Calculated properties

Al4 Au4 Ni3 Pd1 Pt4 in I4mm, no. 107 by DFT (LDA) (remark: doubtful: it includes the strain energy of another functional's geometry) -> formation energy -0.51 eV per atom
Mg2 S1 Se1 in Pmmn, no. 59 by DFT-PBEsol -> formation energy -1.37 eV per atom
Co2FeSi in Fm-3m by BEEF-vdW -> formation energy -0.35 eV per atom [expt.: formation enthalpy -154 kJ/mol (powder, 298 K, high-temperature direct synthesis calorimetry)]
C2 Ta1 V2 in R3̄m, no. 166 by DFT-PBEsol -> formation energy -0.57 eV per atom